Task: estimate the PET-OMat-S (machine-learned potential) result for Zn4SSe2Te (C222).
Answer: K<sub>0</sub> 54 GPa

Q: What does DFT (LDA) give for cesium potassium silver phosphide (Cs<sub>3</sub>KAg<sub>2</sub>P<sub>2</sub>) (Pm, No. 6)?
A: The hole effective mass (harmonic mean over directions) is 1.638 m₀.

Q: What does rev-vdW-DF2 give for iron nickel telluride (FeNiTe) (P-3m1, No. 164)?
A: The density of states within about 0.2 eV of the Fermi energy is 0.714 states/eV per atom, the spin polarization near the Fermi level is -9.40 %, the highest spin magnetic moment among all atomic sites is 2.381 Bohr magnetons, the magnetocrystalline anisotropy energy (positive for an easy axis) is 0.002 meV per atom, the uniaxial magnetocrystalline anisotropy constant K<sub>u</sub> (positive for easy axis) is 0.017 MJ/m³ and the atomic orbital magnetic moment (most magnetic element) is 0.048 Bohr magnetons.

Task: estimate the optB88-vdW result for anatase O<sub>2</sub>Ti (shear strain of +2.25% between the [001] and [100] directions).
Answer: computed bandgap 2.01 eV
Experiment gives unstrained O2Ti (anatase, I41/amd) a band gap of 3.2 eV (bulk value).

Task: estimate the SCAN result for InP (P63/mmc).
Answer: density of states within about 0.2 eV of the Fermi energy 0.321 states/eV per atom and avg. Fermi velocity v<sub>F</sub> 6.385 10⁵ m/s

Q: What does PET-MAD-S 1.6+D3(BJ) (machine-learned potential) give for C2H6N4Se2 (P21/c) (at 1.5 GPa) (remark: without LO-TO splitting)?
A: The highest phonon wavenumber at q = 0 (without LO–TO splitting) is 3316 cm⁻¹.

Q: What does DFT-PBEsol give for BaLaNbO<sub>6</sub>Zn (P1, No. 1) (uniaxial strain ∥ [001]: -1%)?
A: The a-axis lattice constant is 5.669 Å, the b-axis length is 5.670 Å, the unit-cell parameter c is 5.630 Å, the D<sub>calc</sub> is 6.776 g cm⁻³, the mean nearest-neighbor separation is 2.097 Å and the distance from barium to the closest atom in its first coordination shell is 2.606 Å.

Q: What does LDA+SOC give for CoPt<sub>4</sub> intermetallic (I4/mmm, No. 139) (AFM, alternating (001) planes)?
A: The density of states within about 0.4 eV of the Fermi energy is 1.295 states/eV per atom, the highest spin magnetic moment among all atomic sites is 1.786 Bohr magnetons and the magnitude of the largest atomic orbital magnetic moment is 0.065 Bohr magnetons.

Q: What does hybrid DFT (HSE06) give for AgHgIS (Pmma, No. 51) (+1.6% biaxial strain parallel to (001))?
A: The computed bandgap is 2.35 eV.

Q: What does DFT (LDA) give for V4Mo3Co (P4/mmm) (remark: doubtful)?
A: The V/N is 13.1 Å^3/atom.

Q: What does DFT (r2SCAN) give for V<sub>6</sub>AgAu intermetallic (Pm-3, No. 200)?
A: The formation energy from the elements is 0.11 eV/atom.

Q: What does MS-PBEl give for strontium tantalum oxide (Sr<sub>6</sub>TaO<sub>8</sub>) (Fm-3m, No. 225) (-2% biaxial strain parallel to (001))?
A: The density of states within about 0.4 eV of the Fermi energy is 0.284 states/eV per atom, the strain energy per atom is 7.426 meV per atom and the mean in-plane stress σ<sub>∥</sub> (positive = tensile) is -3.196 GPa.

Task: estimate the DFT-PBEsol result for lithium lutetium niobium oxide (LiLu<sub>2</sub>NbO<sub>6</sub>) (P2<sub>1</sub>/c, No. 14) (-1.6% biaxial strain parallel to (010)).
Answer: conduction-band effective mass 1.13 m₀

Q: What does DFT-PBEsol give for nickel gallium phosphide (Ni<sub>5</sub>GaP) (P4/mmm, No. 123)?
A: The V/N is 11.2 Å^3/atom.

Q: What does hybrid DFT (HSE06) give for CFe<sub>2</sub>SnW (P4/mmm, No. 123) (-1% biaxial strain parallel to (001))?
A: The computed bandgap is 0.00 eV.

Q: What does MACE-MPA-0 (machine-learned potential) give for Au<sub>7</sub>Ni<sub>3</sub> intermetallic (C2/m, No. 12)?
A: The G<sub>VRH</sub> is 34.27 GPa, the Hill-averaged Young's modulus is 95.13 GPa, the ν (Hill average) is 0.388, the longitudinal sound velocity v<sub>l</sub> (polycrystalline) is 3.402 km/s, the polycrystalline shear wave velocity is 1.456 km/s and the Debye temperature Θ<sub>D</sub> from the average sound velocity is 194.6 K.

Task: estimate the hybrid DFT (HSE06) result for potassium scandium thallium bromide (K<sub>2</sub>ScTlBr<sub>6</sub>) (R3, No. 146).
Answer: computed bandgap 4.18 eV

Task: estimate the hybrid DFT (HSE06) result for magnesium mercury zinc telluride (MgHgZnTe<sub>3</sub>) (Imm2, No. 44) (shear strain of +3.6% between the [010] and [001] directions).
Answer: computed bandgap 1.44 eV

Q: What does HISS+SOC give for C4H4N6O5 (P21/c)?
A: The computed bandgap is 2.85 eV.
Experiment gives it an optical gap of 2.45 eV (295 K, optical absorption edge).

Q: What does hybrid DFT (HSE06) give for scheelite NbO<sub>4</sub>Y?
A: The computed minimum direct band gap is 5.633 eV and the median optical transition energy E<sub>med</sub> is 9.854 eV.
Measurements on NbO4Y (monoclinic fergusonite, C2/c) find a band gap of 4.56 eV (powder, 300 K, diffuse reflectance).

Task: estimate the DFT-PBEsol result for EuCu<sub>2</sub>Al<sub>3</sub> intermetallic (P6/mmm, No. 191).
Answer: magnetic moment 1.13 μB per atom

Task: estimate the r2SCAN+D3(BJ) result for ordered TiCl<sub>1.5</sub>Br<sub>1.5</sub> (Amm2, No. 38) (ε<sub>biax</sub> = +3% in the (010) plane, all other strains zero).
Answer: computed minimum direct band gap 0.491 eV

Q: What does DFT (r2SCAN) give for Cd<sub>6</sub>S<sub>5</sub>Te (R3, No. 146)?
A: The conduction-band effective mass is 0.14 m₀.

Task: estimate the PET-OMat-S (machine-learned potential) result for B19 VPt (Pmma).
Answer: G<sub>VRH</sub> 99.53 GPa, Hill-averaged Young's modulus 257.8 GPa, ν (Hill average) 0.295, longitudinal sound velocity v<sub>l</sub> (polycrystalline) 4.888 km/s, polycrystalline shear wave velocity 2.637 km/s and Debye temperature Θ<sub>D</sub> from the average sound velocity 361.3 K

Q: What does DFT (r2SCAN) give for BaLa2Nb2O9 (I4/mmm) (+0.5% uniaxial strain along [100])?
A: The conduction-band effective mass is 0.46 m₀.

Q: What does DFT-PBEsol give for molybdenum germanide (Mo<sub>2</sub>Ge) (P-31m, No. 162) (remark: doubtful: it relaxed to a cell whose proportions differ from the given one's by over 8%)?
A: The formation energy from the elements is 0.38 eV/atom.

Q: What does SevenNet-l3i5 (machine-learned potential) give for CHfSiZr (R3m, No. 160)?
A: The G<sub>VRH</sub> is 80.49 GPa, the Hill-averaged Young's modulus is 206.7 GPa, the C<sub>11</sub> is 273.4 GPa, the C<sub>12</sub> is 93.33 GPa, the C<sub>13</sub> is 113.3 GPa and the C<sub>33</sub> is 247.8 GPa.

Q: What does MACE-MPA-0 (machine-learned potential) give for Be2SnGeSb4 (I-4)?
A: The C<sub>44</sub> is 32.88 GPa, the ν (Hill average) is 0.315, the longitudinal sound velocity v<sub>l</sub> (polycrystalline) is 4.154 km/s, the polycrystalline shear wave velocity is 2.157 km/s and the Debye temperature Θ<sub>D</sub> from the average sound velocity is 238.9 K.

Task: estimate the DFT-PBEsol result for γ-MoNi<sub>3</sub> (-2.4% biaxial strain parallel to (010)).
Answer: density of states within about 0.2 eV of the Fermi energy 0.963 states/eV per atom, strain energy per atom 20.71 meV per atom and mean in-plane stress σ<sub>∥</sub> (positive = tensile) -11.34 GPa

Task: estimate the LAK result for Bi<sub>3</sub>ClO<sub>4</sub> (P4/mmm, No. 123).
Answer: V/N 18.2 Å^3/atom
In experiments on Bi3ClO4 (C2/c), the volume is 18.66 Å³/atom (293 K, diffraction).

Task: estimate the DFT-PBEsol result for TaWIr<sub>6</sub> intermetallic (P-6m2, No. 187) (+1% biaxial strain parallel to (0001)).
Answer: computed bandgap 0.00 eV

Task: estimate the DFT (r2SCAN) result for yttrium indium copper telluride (YInCu<sub>2</sub>Te<sub>4</sub>) (P2/m, No. 10).
Answer: lowest photon energy hν with α ≥ 10 μm⁻¹ 1.534 eV, optical reflectance for 589 nm light 36.22 %, refractive index at a wavelength of 589 nm 3.598, extinction coefficient k at 589 nm 1.194, refractive index at a wavelength of 193 nm 1.444 and extinction coefficient k at 193 nm 2.100